{"formula": "Ti2Ga3(100) slab", "sg": "P4/m", "case": "t_film = 21.7 Å", "xc": "r²SCAN", "density of electronic states g(E) within roughly 0.2 eV on either side of the Fermi level [states/eV per atom]": 0.527}
{"formula": "Hf2Ti2Se7Te", "case": "isolated sheet", "xc": "r2SCAN+SOC", "density of electronic states g(E) within roughly 0.4 eV on either side of the Fermi level [states/eV per atom]": 0.292}
{"formula": "InAl3P2As2", "sg": "P3m1", "case": "S substituting for P (next to 1 Al and 3 In), 1 in 18", "xc": "r2SCAN+rVV10", "remark": "doubtful", "total magnetization of the cell [μ_B]": 0.474, "largest single-site spin moment (m_max) [μ_B]": 0.007}
{"formula": "Ru3PtGeSi3", "sg": "P4mm", "xc": "r²SCAN", "E_f [eV per atom]": -0.38}
{"formula": "SrPd2P4(100) slab", "sg": "I4/mmm", "case": "t_film = 6.9 Å", "xc": "HISS", "remark": "doubtful: it includes the strain energy of another functional's geometry", "surface energy per unit area [J/m²]": 0.52}
{"formula": "InGa3As4", "sg": "Amm2", "xc": "GFN1-xTB (tight binding)", "energy relative to the composition-weighted average of InAs and GaAs in their P42/mnm forms [meV per atom]": -126.4}
{"formula": "ScGe2", "sg": "P21/m", "xc": "HSE06", "mean atomic volume [Å3/atom]": 18.3}
{"formula": "Mg4AgCu(100) slab", "sg": "I422", "case": "t_film = 6.5 Å", "xc": "HISS", "remark": "doubtful", "density of electronic states g(E) within roughly 0.2 eV on either side of the Fermi level [states/eV per atom]": 0.332}
{"formula": "SrO", "sg": "P63/mmc", "case": "(10-11) surface, 11.9 Å film", "xc": "HSE06", "calculated smallest direct gap [eV]": 3.098, "expt.": "SrO (Fm-3m): smallest direct gap 5.79 eV (at X, at an unstated temperature, by optical measurements, on a single crystal)"}
{"formula": "VWPt6", "sg": "P-6m2", "xc": "PBEsol", "density of electronic states g(E) within roughly 0.4 eV on either side of the Fermi level [states/eV per atom]": 0.857}
{"formula": "Ti2Ga", "sg": "Cmcm", "case": "Zr substituting for Ti (next to 4 Ga and 8 Ti), 1 in 24", "xc": "r²SCAN", "lattice constant a [Å]": 3.041, "b [Å]": 14.03, "c lattice constant [Å]": 4.578, "average nearest-neighbor distance at the 12-coordinate dopant site [Å]": 2.887, "volume change per atom [%]": 1.133}
{"formula": "Y4Zn3Al", "sg": "R-3m", "xc": "PET-MAD-S 1.6 (machine-learned potential)", "mean atomic volume [Å3/atom]": 22.9}
{"formula": "Sc2Fe3Cu(10-10) slab", "sg": "P63/mmc", "case": "t_film = 12.5 Å", "xc": "HSE06", "remark": "doubtful: it includes the strain energy of another functional's geometry", "surface energy per unit area [J/m²]": 1.53}
{"formula": "SrIr4In6", "sg": "I-42m", "case": "(001) surface, 5.0 Å film", "xc": "PET-OMat-S (machine-learned potential)", "surface energy per unit area [J/m²]": 1.13}
{"formula": "Sr3InAlSi2", "sg": "Imm2", "xc": "LDA", "remark": "doubtful: it includes the strain energy of another functional's geometry", "E_f [eV per atom]": -0.50}
{"formula": "W2Mo3Se10", "case": "Ta dopant on a Mo site (Ta_Mo) (site 3 of 3) in a sheet, doped with 16.7% tantalum", "xc": "HSE06", "calculated largest energy gap near the Fermi level [eV]": 1.876, "calculated ε(lowest unoccupied) − ε(highest occupied) [eV]": 0.000}